Calculated properties

Ga2AlAsSe3 (space group Cm), (10-1) slab; r²SCAN; surface energy 0.52 J/m2
Bi2MgO6 (space group P42/mnm), temperature: 300; HSE; lattice thermal conductivity in its best direction at 300 K by the Boltzmann equation in HSE06 15.09 W/(m K); mean lattice thermal conductivity with one isotope of each element at 300 K by the Boltzmann equation in HSE06 14.02 W/(m K); share of the heat-carrying phonons' scattering that is by four-phonon collisions at 300 K by the Boltzmann equation in HSE06 3.3 %; free path beyond which half of the heat is carried at 300 K by the Boltzmann equation in HSE06 74.4 nm; lattice thermal conductivity along a at 300 K by the Boltzmann equation in HSE06 13.43 W/(m K); lattice thermal conductivity along b at 300 K by the Boltzmann equation in HSE06 13.43 W/(m K)
KAs (space group P212121); r²SCAN; volume 31.4 Å³/atom; vs lab value: volume = 31.13 Å³/atom (293 K, diffraction)
PbPr2S4 (space group I-42d), (100) surface; r2SCAN+rVV10 (remark: 4f levels left out); ionization energy 5.07 eV
CaRh2B2 (space group Fddd); Meep, on r2SCAN; wire-grid extinction ratio at 248 nm 21.4 dB; wire-grid transmittance at 248 nm 43 %
InGa7As8 (space group F-43m); a fit to the RPA's screening (on r2SCAN's bands); inverse range of the screening 1.20 Å⁻¹
NpRu6Al5 (space group C2/m); r²SCAN; formation energy -0.67 eV/atom
ZnInAsTe (space group I212121); r²SCAN; density 5.57 g/cm³; energy above competing phases 38 meV/atom; cohesive energy 2.69 eV/atom